DFT results

AgC4InN4 (#215), at p = 3 GPa | B3PW91 | theoretical band gap: 5.95 eV
MoS4Zr (#8) | r2SCAN-L | theoretical band gap: 0.00 eV
gallium(II) sulfide (#166), -3% strain along the [11-20] axis, no transverse cell relaxation | mBEEF | theoretical band gap: 2.19 eV; vs observed: GaS (3-layer polytype, R-3m): band gap = 2.55 eV (film, room-temperature photoluminescence)
lithium potassium tungstate (#82) | HSE06 hybrid DFT | theoretical band gap: 6.66 eV
AlGa2N4Sc (#65), under biaxial strain of +3% in the (010) plane | HSE06 hybrid DFT | theoretical band gap: 1.62 eV
AcCuOTe (P4/nmm), -1% biaxial strain in the (001) plane | HSE06 hybrid DFT | theoretical band gap: 2.23 eV
Fe2CoPd2Ni (P4mm) | r2SCAN+rVV10 | theoretical band gap: 0.00 eV
CY3 (#71) | r2SCAN meta-GGA | theoretical band gap: 0.00 eV